First-principles data

rutile TiO₂ [P4₂/mnm, tetragonal] | WC (remark: without LO-TO splitting) | highest Γ-point phonon frequency 804 cm⁻¹ [experiment: highest zone-centre phonon 826 cm⁻¹ (rutile, Raman)]
LuTaO₄ [P2₁, monoclinic] | SCAN | E_form -3.5 eV/atom
alpha-cristobalite SiO₂ [P4₃2₁2, tetragonal], +2.25% shear strain between [001] and [100] | DFT-LDA | strain energy per atom 1.532 meV/atom | shear component of the stress tensor 1.546 GPa
ZnSiN₂ [R3m, rhombohedral] | PET-OMAD-S (machine-learned potential) (remark: without LO-TO splitting) | highest Γ-point phonon frequency 1005 cm⁻¹
La₂PbGeO₆ [P4/mmm, tetragonal] | r²SCAN (remark: doubtful: it includes the strain energy of another functional's geometry) | E_form -2.1 eV/atom
Hf₂Zr₃O₁₀ [R3̄m, rhombohedral] | r²SCAN | volume 11 A^3/atom
HfCo₂NiSi₄ [Pm, monoclinic] | GGA-PBE | calculated density 7.237 g/cm3 | avg. NN distance rNN 2.359 Å | unit-cell parameter a 5.874 Å | b lattice parameter 2.936 Å | lattice constant c 6.378 Å | ∠(a, c) of the conventional cell 102.8 degrees
MgZnGeO4 [Imma] | HSE06@PBE | computed Eg 3.7 eV